Calculated properties

1. Rh4ScLa2Si3 in P-4m2: r²SCAN colour CIELAB (L*) 73, colour CIELAB (a*) -2, colour CIELAB (b*) 1, colour CIELAB (C*) 2
2. AlTaHfC in P-6m2: r²SCAN field gradient Vzz (Hf) 10.5 ×10²¹ V/m², field gradient's asymmetry (Hf) 0.00, quadrupole coupling size (Hf) 854 MHz, highest NQR line (Hf) 183 MHz, field gradient Vzz (Ta) 7.55 ×10²¹ V/m², field gradient's asymmetry (Ta) 0.00
3. K2Mg2S3 in C2/c: r²SCAN+rVV10 nearest neighbours (Mg–S) 2.43 Å, nearest neighbours (K–S) 3.01 Å
4. HgAsS2 in C2: r²SCAN+rVV10 electron mass (at 16° from c) 0.30 m_e, electron mass (along b) 0.97 m_e, electron mass (at 16° from the normal to the bc plane) 1.4 m_e
5. C6H6N4 in P21/c: r²SCAN with spin–orbit coupling valence spin splitting 0.00 meV, valence spin splitting coefficient α 0.00 eV Å, conduction spin splitting 0.00 meV, conduction spin splitting coefficient α 0.00 eV Å
6. CrFeB in Fmmm: r²SCAN bulk modulus 226 GPa
7. Fe2NaBr6 in C2: r²SCAN+U+rVV10 nearest neighbours (Fe–Br) 2.32 Å, nearest neighbours (Na–Br) 2.83 Å
8. Mg2Ni4C in I41/amd: r²SCAN colour CIELAB (L*) 78, colour CIELAB (a*) -1, colour CIELAB (b*) 11, colour CIELAB (C*) 11
9. Al2Cu4Ba in I4/mcm: r²SCAN mean Bader basin volume (Ba) 24.6 Å³, mean Bader basin volume (Cu) 17.6 Å³, mean Bader basin volume (Al) 12.7 Å³
10. CuAu2Zn in I4/mmm: r²SCAN permittivity at 633 nm (ε1) -15, permittivity at 633 nm (ε2) 1.9
11. Ga2Y in Imma: r²SCAN resistivity times mean free path along worst axis 20.7 ×10⁻¹⁶ Ω m²
12. Bi4Au3Sm3 in I-43d: HSE (remark: 4f levels left out) computed band gap 0.77 eV
13. Ta6ErCsBr18 in P-31c: r²SCAN+rVV10 shifted to the HSE06 gap refractive index at long wavelengths 2.48, electronic permittivity 6.13, refractive index at 589 nm 2.54, birefringence at long wavelengths 0.031, birefringence at 589 nm 0.878, onset of direct absorption at 1 per μm 1.80 eV
14. LiLuCuAl in F-43m: r²SCAN mean Bader basin volume (Li) 3.3 Å³, mean Bader basin volume (Lu) 16.1 Å³, mean Bader basin volume (Cu) 23.6 Å³, mean Bader basin volume (Al) 21.3 Å³
15. Zn2Ba2CsF9 in R3m: r²SCAN electron mass (in the ab plane) 0.49 m_e, electron mass (along c) 0.56 m_e
16. Sr2MgCu3Sn4 in P-4m2: r²SCAN unscreened plasma energy of free electrons 4.77 eV, least unscreened plasma energy over polarisations 3.57 eV, lowest plasmon 12.28 eV, plasmonic quality −ε1/ε2 at 633 nm 0.18, sunlight absorbed by an opaque piece 42 %, daylight through a 10 nm film 42 %
17. CrAgF4 in P21/c: HSE computed least direct gap 3.51 eV
18. C30H36Cl4Mn2N6 in P-1: HSE computed least direct gap 3.68 eV
19. Hg7Rb2 in P-3m1: r²SCAN bulk modulus 17 GPa
20. UTlRb2Cl8 in P2/m: HSE computed least direct gap 1.41 eV
21. NbCaF6 in C2/m: r²SCAN electron mass (at 8° from the normal to the ab plane) 6.0 m_e, electron mass (along b) 6.1 m_e, electron mass (at 8° from a) 6.1 m_e
22. SrAgVO4 in P21/m: r²SCAN gap slope with pressure 31.6 meV/GPa, computed gap slope with log volume -1.06 eV, computed least direct gap slope with log volume -1.06 eV, hydrostatic bulk modulus 33.4 GPa
23. AuYGe in P63mc: r²SCAN computed band gap with spin-orbit coupling 0.00 eV; vs measured: band gap = 0 eV (a metal, no gap)
24. Ca12Zn6Sn in Im-3: r²SCAN interband ε2 (0.5 eV) 98, interband ε2 (0.75 eV) 33, interband ε2 (1 eV) 31, interband ε2 (1.25 eV) 26, interband ε2 (1.5 eV) 19, interband ε2 (2 eV) 9.4
25. Li2Si3O7 in Pbcm: r²SCAN hole mass (along c) 2.7 m_e, hole mass (along b) 21 m_e, hole mass (along a) 30 m_e
26. Ag2CuS2 in Immm: r²SCAN interband ε2 (3 eV) 4.1, interband ε2 (5 eV) 6.5
27. ZnGa5Al4 in I4: r²SCAN interband ε2 (0.5 eV) 189, interband ε2 (0.75 eV) 146, interband ε2 (1 eV) 98, interband ε2 (1.25 eV) 79, interband ε2 (1.5 eV) 60, interband ε2 (2 eV) 26
28. Ga2CuNi4La in R-3m: r²SCAN nearest neighbours (Ni–Cu) 2.33 Å, nearest neighbours (Ni–Ga) 2.40 Å, nearest neighbours (La–Ni) 2.99 Å
29. PrNbO4 in C2/c: HSE (remark: 4f levels left out) computed least direct gap 5.38 eV
30. Zn3Rh2NiZr3 in P-62m: r²SCAN reflectance (450 nm) 57 %, reflectance (550 nm) 60 %, reflectance (633 nm) 55 %, reflectance (650 nm) 54 %
31. VRuIr6 in P4/mmm: r²SCAN unscreened plasma energy of free electrons 6.43 eV, least unscreened plasma energy over polarisations 6.32 eV, plasmonic quality −ε1/ε2 at 633 nm 0.24, sunlight absorbed by an opaque piece 26 %, daylight through a 10 nm film 8 %, width of hyperbolic range 0.00 eV
32. ordered YSn0.5Si0.5 in P21/m: r²SCAN bulk modulus 79 GPa